Calculated properties

With PBEsol, we obtain for rhombohedral Hf3Al4B2 (R32) a formation energy from the elements of -0.2 eV/atom.
With HSE06+D3(BJ), we obtain for monoclinic BiSbTe2I2 (Pm) a calculated energy gap of 1.3 eV.
When HZnOF (Pnma) is measured, the volume is 9.38 Å³/atom (diffraction). Calculations on orthorhombic HZnOF (Pnma) with SevenNet-l3i5 (machine-learned potential) yield a volume per atom of 10 Å3/atom.
With PBEsol+SOC, we obtain for tetragonal CaOsO4 (I4_1/a) a total magnetic moment per atom of 0.0 μ_B/atom.
With r2SCAN, we obtain for trigonal Ta2Nb2CN (P3m1) (-2% biaxial strain parallel to (0001)) a volume per atom of 13 Å3/atom.
Calculations on tetragonal Mn2GeS4 (I-42m) with LDA yield a formation energy from the elements of -0.6 eV/atom.
Calculations on orthorhombic Mg4NiRh (Cmmm) with PBEsol yield a compression modulus of 60 GPa.
Experimentally, unstrained BaRuO3 (9-layer polytype, R-3m) has a highest zone-centre phonon of 625 cm⁻¹ (single crystal, 300 K, Raman scattering). With PBEsol, we obtain for 9R-barium ruthenate (R-3m) (-0.8% [0001] uniaxial strain) (remark: without LO-TO splitting) a maximum zone-center phonon frequency (no LO-TO splitting) of 683 1/cm.